Calculated properties

formula  space group  experiment  theory  atomic volume [Å^3/atom]
ZrVO4  I41/a  -  r2SCAN+U  10.7
Lu6CoBi2  P-62m  -  GGA-PBEsol  24.8
CdI2-type MgI2  -  volume = 34.18 Å³/atom (150 K, diffraction)  HSE06+D3  32.3
orthorhombic Sr2Si  -  volume = 33.35 Å³/atom (diffraction)  r2SCAN+rVV10  32.9
DyCuSn2  P4/nmm  -  r²SCAN  22.2
HfGeVO6  P2/c  -  r2SCAN+U  10.0
Y4HfN5  C2/m  -  r²SCAN  13.9
SrCu3Se3  R-3  -  r2SCAN+rVV10  21.3
HgP2  P-3m1  -  r2SCAN+D4  23.1
corundum (Al2O3)  -  volume = 8.47 Å³/atom (diffraction)  PBE0  8.5
Mg2Co3Si  P63/mmc  -  r²SCAN  13.2
La3AgSnS7  P63  -  r2SCAN+rVV10  23.6
HgAu3I3  C2/m  -  r2SCAN+rVV10  31.5
Zr3ZnN  Cmcm  -  r²SCAN  17.1
Li2SrAg2  P4/mmm  -  r²SCAN  23.3
ilmenite MgSnO3  -  -  r²SCAN  11.3